Calculated properties

PuPt2 [Fd-3m] by GGA-PBEsol → net magnetic moment μ 1.71 μB per atom
Ni3Pd2PtCo4 [P4mm], P = 5 GPa by HSE06 (remark: doubtful: the run may have ended in a false, metastable or unconverged electronic or spin state) → net magnetic moment μ 1.10 μB per atom
NiCo7 [Fm-3m] by PBEsol+SOC → net magnetic moment μ 1.50 μB per atom
manganese ditelluride (MnTe2) [P63mc], with the lattice vectors of TiTe2 by r2SCAN+rVV10 → net magnetic moment μ 1.04 μB per atom
SnPu3 [P4mm] by r²SCAN → net magnetic moment μ 0.00 μB per atom
VAg2 [Cmcm] by GGA-PBEsol → net magnetic moment μ 0.00 μB per atom
Ag7Co3 [C2/m] by GGA-PBEsol → net magnetic moment μ 0.51 μB per atom
Mn3N2 [I4/mmm], +3% uniaxial strain along [001] by r²SCAN (remark: not the ground state) → net magnetic moment μ 1.83 μB per atom
HfPdFeGa [I-4m2], +3.6% shear strain between [001] and [110] by HSE06 → net magnetic moment μ 0.00 μB per atom
diiron boride (Fe2B) [I4/mcm], +2.4% (001) biaxial strain by GGA-PBEsol → net magnetic moment μ 1.16 μB per atom [measured: unstrained Fe2B (CuAl2 type, I4/mcm): saturation moment per atom 1.27 μB]
Pd3FeMn4 [Pmmm] by BEEF-vdW → net magnetic moment μ 2.20 μB per atom
CeFe2Zn3 [P6/mmm] by PBEsol+SOC (remark: doubtful) → net magnetic moment μ 0.00 μB per atom
MnFeSe2 [P-4m2] by HSE06+D3(BJ) → net magnetic moment μ 1.75 μB per atom
URbO3 [Pm-3m] by r2SCANh → net magnetic moment μ 0.20 μB per atom
NiFeTe [P-3m1] by LDA (VWN) → net magnetic moment μ 0.85 μB per atom
cubic BaFeO3 [Pm-3m], +2.4% uniaxial strain along [001] by TM → net magnetic moment μ 0.71 μB per atom [measured: unstrained BaFeO3 (cubic perovskite, Pm-3m): saturation moment per atom 0.7 μB (powder, in a saturating field, magnetisation)]
Pd2FeCo [Imm2] by SOGGA → net magnetic moment μ 1.34 μB per atom
Ni5Mn3 [Cmmm], uniaxially strained by -1% along [010] by SOGGA → net magnetic moment μ 1.63 μB per atom
MnMgRb2F6 [P4/mmm], +0.5% (001) biaxial strain by PBEsol+U (remark: not the ground state) → net magnetic moment μ 0.50 μB per atom
TiCr2S6 [C2/m], +0.75% uniaxial strain along [010] by TASK → net magnetic moment μ 0.48 μB per atom
IrRb4S4 [C2/m] by TASK (remark: not the ground state) → net magnetic moment μ 0.33 μB per atom
Mn3S2Te [P63mc], with the lattice vectors of Mg3S2Te by GAM → net magnetic moment μ 2.50 μB per atom
InCu3O6 [Cmmm] by LDA → net magnetic moment μ 0.00 μB per atom
CdFe8 [I4/mmm] by GGA-PBEsol → net magnetic moment μ 2.09 μB per atom
Pt2Ni3Ru [P3m1] by GGA-PBEsol → net magnetic moment μ 0.28 μB per atom
TiFe3Al2 [P4/mmm], -2.4% biaxial strain in the (001) plane by PBEsol+SOC → net magnetic moment μ 0.21 μB per atom
CrCoY2O6 [R-3], with the lattice vectors of La2CoCrO6 by BEEF-vdW → net magnetic moment μ 0.30 μB per atom
CoCs5SO2 [P4/mmm] by HSE06 → net magnetic moment μ 0.22 μB per atom
Ni5Ge [Cmme], ↑↓↑↓ spin stacking of (110) planes by r²SCAN → net magnetic moment μ 0.00 μB per atom
TiAlO3 [R-3], +0.5% biaxial strain in the (0001) plane by GGA-PBEsol → net magnetic moment μ 0.20 μB per atom
SrCoPdO6 [P-31m], -2% uniaxial strain along [0001] by GGA-PBEsol (remark: doubtful: a missing or small moment may come from starting with too little spin, or none) → net magnetic moment μ 0.22 μB per atom
Sn3MoSe8, sheet by GGA-PBEsol (remark: not the ground state) → net magnetic moment μ 0.07 μB per atom